DFT results

As measured, WO2 (P21/c) has a volume of 11.09 Å³/atom (diffraction).
Task: estimate the LAK result for rutile WO2.
Answer: volume 11.2 Å³ per atom

Task: estimate the optB88-vdW result for GeBiSbTe4 (I-4m2).
Answer: volume 33.3 Å³ per atom

Task: estimate the GFN1-xTB (tight binding) result for Ga4PN3 (P-43m) (at 10 GPa).
Answer: volume 13.8 Å³ per atom

Q: What does r2SCAN give for SbGaS2Te (Imm2) (at 1 GPa)?
A: The volume is 29.5 Å³ per atom.

Q: What does WC give for PbCs2Se3 (C2/m) (at 1.5 GPa)?
A: The volume is 34.8 Å³ per atom.

Q: What does r2SCAN give for Au2PtNi (P-6m2)?
A: The volume is 15.4 Å³ per atom.

Q: What does PBEsol give for CoPd (R-3m) (-1.5% uniaxial strain along [0001])?
A: The volume is 12.7 Å³ per atom.

Q: What does MACE-MPA-0 (machine-learned potential) give for MoAg (R-3m)?
A: The volume is 16.5 Å³ per atom.

Q: What does MACE-MPA-0 (machine-learned potential) give for Ni2PdRuGe4 (Pm) ((100) in-plane biaxial strain of +2.25%)?
A: The volume is 15.2 Å³ per atom.

Task: estimate the PBE result for TaSiC2 (R3m) (uniaxially strained by -1.6% along [1-100]).
Answer: volume 12.3 Å³ per atom

Q: What does PBE give for La2BeSb2Te (P-6m2) (at 1.5 GPa)?
A: The volume is 37.5 Å³ per atom.

When Na2FeVF7 (C2/c) is measured, the volume is 13.06 Å³/atom (diffraction).
Task: estimate the PBE+U result for Na2FeVF7 (Ima2).
Answer: volume 13.8 Å³ per atom

Q: What does PET-OMAD-S (machine-learned potential) give for Nb2TiCN2 (Imm2) (uniaxially strained by +2.25% along [001])?
A: The volume is 10.4 Å³ per atom.

Q: What does LDA give for L21 CrCo2Si?
A: The volume is 10.5 Å³ per atom.

Experimentally, CdSe (P63mc) has a volume of 28.05 Å³/atom (diffraction).
Q: What does PBE+D3 give for CdSe (Fm-3m)?
A: The volume is 22.7 Å³ per atom.

Task: estimate the r2SCAN result for GaInP2 (P3m1).
Answer: volume 23.1 Å³ per atom

As measured, unstrained ZrBaO3 (Pm-3m) has a volume of 14.73 Å³/atom (diffraction).
Task: estimate the PBEsol result for cubic ZrBaO3 ((110) in-plane biaxial strain of -1%).
Answer: volume 14.5 Å³ per atom

Q: What does LDA give for WNbS3Te (P3m1)?
A: The volume is 19.0 Å³ per atom.

Task: estimate the PET-MAD-S 1.6+D3(BJ) (machine-learned potential) result for La2Sn2O7 (Fd-3m) (-1.5% biaxial strain in the (001) plane).
Answer: volume 13.7 Å³ per atom

Q: What does PBEsol give for Al2GaN2As (P3m1)?
A: The volume is 13.7 Å³ per atom.

When Ti (P63/mmc) is measured, the volume is 17.66 Å³/atom (diffraction).
Task: estimate the PET-MAD-S 1.6 (machine-learned potential) result for α-Ti.
Answer: volume 17.4 Å³ per atom

Task: estimate the PBE result for TiC2 (P6/mmm).
Answer: volume 8.0 Å³ per atom

Task: estimate the PBE+D3(BJ) result for MoNbS3Se (P3m1) ((0001) in-plane biaxial strain of +1.2%).
Answer: volume 18.9 Å³ per atom

Measurements on MgO (Fm-3m) find a volume of 9.34 Å³/atom (296 K, diffraction).
Task: estimate the PBEsol+U result for MgO (Fm-3m).
Answer: volume 9.5 Å³ per atom